Computed values

Crystal  Symmetry  System  Method  Mean atomic volume [Å³/atom]  expt.
MnAl2B6  R-3m  -  DFT-PBE  8  -
CsCl-type potassium iodide  -  -  DFT-r2SCAN  40  KI (Fm-3m): volume = 44.09 Å³/atom (diffraction)
Ti4C3N  Pm-3m  +1.6% biaxial strain in the (001) plane  GFN1-xTB (tight binding)  10  -
indium gallium selenide InGa3Se4  P3m1  -2% biaxial strain in the (0001) plane  r2SCAN+rVV10  25  -
gallium aluminum antimonide GaAl2Sb3  P-3m1  -  vdW-DF2  31  -
Sn2GeTe3  P-3m1  -  DFT-PBEsol  29  -
CoNiGeSi  P21  +3% uniaxial strain along [010]  PET-MAD-S 1.6 (machine-learned potential)  12  -
intermetallic WTa2  Fmmm  -  EAM (force field)  17  -
NbSSe  P3m1  -  GFN1-xTB (tight binding)  16  -
FeNiB  Ima2  at 8 GPa  DFT-PBEsol  8  -
tantalum vanadium silicide Ta2V3Si  P63/mmc  -  SevenNet-0 (machine-learned potential)  15  -
rutile HfO2  P42/mnm  -  MACE-MPA-0 (machine-learned potential)  13  HfO2 (P21/c): volume = 11.53 Å³/atom (diffraction)
elemental silicon-II  -  -  DFT (LDA)  15  Si (Fd-3m): volume = 20.02 Å³/atom (298 K, diffraction)
Al2PAs  R3m  +1% uniaxial strain along [0001]  DFT (LDA)  21  -
BaAg2TiTe4  Cmm2  at 4 GPa  DFT-PBE  29  -
Na2I3  R-3c  at 8 GPa  DFT-PBE  28  -
Pt4GeSi3  P21/m  at 10 GPa  SevenNet-l3i5 (machine-learned potential)  14  -
elemental selenium  Pm-3m  -  SCAN  22  Se (P21/c): volume = 30.28 Å³/atom (diffraction)
1T-TiSe2  P-3m1  -0.75% biaxial strain in the (0001) plane  DFT (LDA)  20  unstrained TiSe2 (P-3m1): volume = 21.60 Å³/atom (diffraction)
BeCdSi2P4  I-4  at 4 GPa  PET-MAD-S 1.6 (machine-learned potential)  18  -
CuPt-ordered GaAlAs2  -  +2.4% biaxial strain in the (0001) plane  DFT-PBE  25  -
4H-carborundum  P63mc  +2% biaxial strain in the (11-20) plane  GFN1-xTB (tight binding)  12  unstrained SiC (R3m): volume = 10.34 Å³/atom (diffraction)
lead(II) zirconate  Pnma  +2% uniaxial strain along [010]  DFT-PBEsol  14  unstrained PbZrO3 (Pbam): volume = 14.27 Å³/atom (100 K, diffraction)
InGaSbBi  R3m  -  PET-MAD-S 1.6 (machine-learned potential)  34  -